formula & space group & theory & remark & result & expt. \\
\hline
rhombohedral copper iron chromium oxide (Cu$_4$FeCr$_3$O$_8$) & R$\bar{3}$m & r²SCAN+U & - & largest atom-resolved magnetic moment 3.97 Bohr magnetons; saturation magnetic polarisation J$_s$ 0.26 T; min(E$_{non}$-FM) − E$_{FM}$ -15 meV per magnetic atom & - \\
orthorhombic LaFe$_2$AsN & Cmcm & r2SCAN & - & largest atom-resolved magnetic moment 2.60 Bohr magnetons; saturation magnetic polarisation J$_s$ 0.00 T; magnitude of the spin polarization at the Fermi level 0.0 %; min(E$_{non}$-FM) − E$_{FM}$ -99 meV per magnetic atom & ordered moment = 1.7 μB (for Fe, neutron powder diffraction at 300 K) \\
monoclinic cesium iron telluride (CsFeTe$_2$) & C2/m & r²SCAN+rVV10 & - & largest atom-resolved magnetic moment 3.33 Bohr magnetons; saturation magnetic polarisation J$_s$ 0.00 T & - \\
trigonal nickel iron tin sulfide (NiFe$_2$SnS$_6$) & P$\bar{3}$m1 & r2SCAN & - & largest atom-resolved magnetic moment 3.33 Bohr magnetons; saturation magnetic polarisation J$_s$ 0.00 T; min(E$_{non}$-FM) − E$_{FM}$ -184 meV per magnetic atom & - \\
double perovskite Sr2CoFeO6 & Fm-3m & r2SCAN & - & largest atom-resolved magnetic moment 2.71 Bohr magnetons; saturation magnetic polarisation J$_s$ 0.74 T; magnitude of the spin polarization at the Fermi level 88 %; min(E$_{non}$-FM) − E$_{FM}$ 57 meV per magnetic atom & SrFe0.5Co0.5O3 (alloy, Pm-3m): saturation moment per atom = 0.6 μB \\
tetragonal lanthanum iron arsenide (LaFe$_2$As$_2$) & I4/mmm & r2SCAN & - & largest atom-resolved magnetic moment 2.75 Bohr magnetons; saturation magnetic polarisation J$_s$ 0.00 T; magnitude of the spin polarization at the Fermi level 0.0 %; min(E$_{non}$-FM) − E$_{FM}$ -43 meV per magnetic atom & - \\
Y13Co4Ni2 & Immm & r2SCAN & - & largest atom-resolved magnetic moment 1.01 Bohr magnetons; saturation magnetic polarisation J$_s$ 0.04 T; magnitude of the spin polarization at the Fermi level 46 %; min(E$_{non}$-FM) − E$_{FM}$ 15 meV per magnetic atom & - \\
monoclinic copper manganese fluoride (CuMn$_2$F$_6$) & C2 & r²SCAN+U & the magnetic order is undecided & largest atom-resolved magnetic moment 4.23 Bohr magnetons; saturation magnetic polarisation J$_s$ 0.24 T; min(E$_{non}$-FM) − E$_{FM}$ -33 meV per magnetic atom & - \\
orthorhombic scandium chromium carbide (ScCrC$_2$) & Pmmn & r2SCAN & - & largest atom-resolved magnetic moment 1.20 Bohr magnetons; saturation magnetic polarisation J$_s$ 0.31 T; magnitude of the spin polarization at the Fermi level 3 %; min(E$_{non}$-FM) − E$_{FM}$ 4 meV per magnetic atom & - \\
Fe5Co4Ga & P63/mmc & r2SCAN & - & largest atom-resolved magnetic moment 2.95 Bohr magnetons; saturation magnetic polarisation J$_s$ 1.97 T; magnitude of the spin polarization at the Fermi level 33 %; min(E$_{non}$-FM) − E$_{FM}$ 49 meV per magnetic atom & - \\
Li2MnF6 & P42/mnm & r²SCAN+U & the magnetic order is undecided & largest atom-resolved magnetic moment 2.50 Bohr magnetons; saturation magnetic polarisation J$_s$ 0.38 T; min(E$_{non}$-FM) − E$_{FM}$ 0.0 meV per magnetic atom & - \\
Sr2CrOsO6 & R32 & r²SCAN+U & - & largest atom-resolved magnetic moment 2.29 Bohr magnetons; saturation magnetic polarisation J$_s$ 0.00 T; min(E$_{non}$-FM) − E$_{FM}$ -279 meV per magnetic atom & Sr2CrOsO6 (R-3): ordered moment = 2.03 μB (for Cr, 2 K, neutron powder diffraction), saturation moment per atom = 0.022 μB (polycrystal, 4.5 K, vibrating-sample magnetometry up to 35 T) \\
tetragonal intermetallic Fe$_6$Co$_9$Cu & P4/mmm & r2SCAN & - & largest atom-resolved magnetic moment 3.04 Bohr magnetons; saturation magnetic polarisation J$_s$ 2.16 T; magnitude of the spin polarization at the Fermi level 25 %; min(E$_{non}$-FM) − E$_{FM}$ 89 meV per magnetic atom & - \\
tetragonal nickel technetium fluoride (NiTcF$_6$) & I4/m & r²SCAN+U & - & largest atom-resolved magnetic moment 1.77 Bohr magnetons; saturation magnetic polarisation J$_s$ 0.51 T; min(E$_{non}$-FM) − E$_{FM}$ 1 meV per magnetic atom & - \\
Mg2InCr3S8 & R-3m & r2SCAN & - & largest atom-resolved magnetic moment 2.79 Bohr magnetons; saturation magnetic polarisation J$_s$ 0.00 T; min(E$_{non}$-FM) − E$_{FM}$ -7 meV per magnetic atom & - \\
rhombohedral intermetallic Ti$_3$Nb$_3$Sn$_2$ & R32 & PBE & - & largest atom-resolved magnetic moment 0.08 Bohr magnetons; saturation magnetic polarisation J$_s$ 0.03 T; magnitude of the spin polarization at the Fermi level 2 %; min(E$_{non}$-FM) − E$_{FM}$ 0.0 meV per magnetic atom & - \\
rhombohedral Mn$_2$O$_3$Br & R$\bar{3}$m & PBE & - & largest atom-resolved magnetic moment 2.95 Bohr magnetons; saturation magnetic polarisation J$_s$ 0.57 T; magnitude of the spin polarization at the Fermi level 100 %; min(E$_{non}$-FM) − E$_{FM}$ -69 meV per magnetic atom & - \\
Hf2Ti3S2 & C2/m & r2SCAN & the magnetic order is undecided & largest atom-resolved magnetic moment 0.21 Bohr magnetons; saturation magnetic polarisation J$_s$ 0.08 T; magnitude of the spin polarization at the Fermi level 11 %; min(E$_{non}$-FM) − E$_{FM}$ 4 meV per magnetic atom & - \\
cubic manganese ruthenium carbide (MnRu$_3$C) & Pm$\bar{3}$m & PBE & - & largest atom-resolved magnetic moment 3.65 Bohr magnetons; saturation magnetic polarisation J$_s$ 0.55 T; magnitude of the spin polarization at the Fermi level 61 %; min(E$_{non}$-FM) − E$_{FM}$ 168 meV per magnetic atom & - \\
double perovskite Ca$_2$FeWO$_6$ & - & r²SCAN+U & - & largest atom-resolved magnetic moment 3.44 Bohr magnetons; saturation magnetic polarisation J$_s$ 0.00 T; min(E$_{non}$-FM) − E$_{FM}$ -7 meV per magnetic atom & - \\
orthorhombic chromium nickel arsenide (CrNiAs) & Pnma & PBE & - & largest atom-resolved magnetic moment 2.75 Bohr magnetons; saturation magnetic polarisation J$_s$ 0.87 T; magnitude of the spin polarization at the Fermi level 63 %; min(E$_{non}$-FM) − E$_{FM}$ 73 meV per magnetic atom & CrNiAs (P-62m): ordered moment = 1.25 μB (powder, for Cr, neutron diffraction), net moment = 0.37 μB/atom (at 4.2 K, from magnetisation, by an Arrott plot, on a polycrystal) \\
rhombohedral strontium nickel scandium oxide (Sr$_3$NiScO$_6$) & R$\bar{3}$c & r2SCAN & the magnetic order is undecided & largest atom-resolved magnetic moment 0.94 Bohr magnetons; saturation magnetic polarisation J$_s$ 0.08 T; magnitude of the spin polarization at the Fermi level 100 % & - \\
monoclinic nickel titanium sulfide (NiTiS$_3$) & C2/m & r2SCAN & - & largest atom-resolved magnetic moment 1.24 Bohr magnetons; saturation magnetic polarisation J$_s$ 0.00 T; magnitude of the spin polarization at the Fermi level 0.0 % & - \\
MgCo2P2 & I4/mmm & r2SCAN & - & largest atom-resolved magnetic moment 0.58 Bohr magnetons; saturation magnetic polarisation J$_s$ 0.19 T; magnitude of the spin polarization at the Fermi level 29 %; min(E$_{non}$-FM) − E$_{FM}$ 0.8 meV per magnetic atom & - \\
orthorhombic niobium vanadium oxide (NbVO$_4$) & Cmmm & r²SCAN+U & - & largest atom-resolved magnetic moment 1.52 Bohr magnetons; saturation magnetic polarisation J$_s$ 0.00 T; min(E$_{non}$-FM) − E$_{FM}$ -9 meV per magnetic atom & - \\
rhombohedral thallium nickel manganese oxide (Tl$_2$NiMn$_2$O$_6$) & R$\bar{3}$ & r²SCAN+rVV10 & the magnetic order is undecided & largest atom-resolved magnetic moment 2.53 Bohr magnetons; saturation magnetic polarisation J$_s$ 0.29 T; min(E$_{non}$-FM) − E$_{FM}$ -28 meV per magnetic atom & - \\
monoclinic KCu$_3$O$_2$(AsO$_4$)$_2$ & C2/m & r2SCAN & - & largest atom-resolved magnetic moment 0.62 Bohr magnetons; saturation magnetic polarisation J$_s$ 0.11 T; min(E$_{non}$-FM) − E$_{FM}$ 4 meV per magnetic atom & - \\
Ba3MnNb2O9 & P-3m1 & PBE & - & largest atom-resolved magnetic moment 4.07 Bohr magnetons; saturation magnetic polarisation J$_s$ 0.00 T; min(E$_{non}$-FM) − E$_{FM}$ -12 meV per magnetic atom & ordered moment = 4.91 μB (for Mn, 1.5 K, neutron powder diffraction), saturation moment per atom = 0.3267 μB (polycrystal, in a saturating field, 1.5 K, dc magnetization up to 35 T) \\
orthorhombic dysprosium nickel oxide (Dy$_2$NiO$_4$) & Cmce & r²SCAN+U & 4f moments left out & largest atom-resolved magnetic moment 1.61 Bohr magnetons; saturation magnetic polarisation J$_s$ 0.00 T; min(E$_{non}$-FM) − E$_{FM}$ -106 meV per magnetic atom & - \\
Co3MnF12 & P-1 & r²SCAN+U & - & largest atom-resolved magnetic moment 3.10 Bohr magnetons; saturation magnetic polarisation J$_s$ 0.37 T; min(E$_{non}$-FM) − E$_{FM}$ -55 meV per magnetic atom & - \\
AgMnF4 & P21/c & PBE & - & largest atom-resolved magnetic moment 3.20 Bohr magnetons; saturation magnetic polarisation J$_s$ 0.52 T; min(E$_{non}$-FM) − E$_{FM}$ 1 meV per magnetic atom & - \\
NiFeBr4 & P21 & r²SCAN+U+rVV10 & - & largest atom-resolved magnetic moment 3.62 Bohr magnetons; saturation magnetic polarisation J$_s$ 0.00 T; min(E$_{non}$-FM) − E$_{FM}$ -2.3 meV per magnetic atom & - \\